Calculated properties

| crystal | space group | functional | remark | result | experiment |
|---|---|---|---|---|---|
| cubic Gd2Mg2CuAg3 intermetallic | Pn-3m | GGA-PBE | - | bulk modulus B0 62 GPa | - |
| Ba2PbO4 | P42/ncm | r²SCAN | - | computed bandgap energy 1.82 eV | Ba2PbO4 (I4/mmm): band gap 1.45 eV (powder, diffuse reflectance) |
| orthorhombic Cs2Hg3Te2Se2 | Iba2 | GGA-PBE | - | heat of formation -0.58 eV per atom | - |
| hexagonal calcium iron nitride (Ca6FeN5) | P6_3/mcm | r²SCAN | the magnetic order is undecided | net spin moment 0.00 μB per atom | - |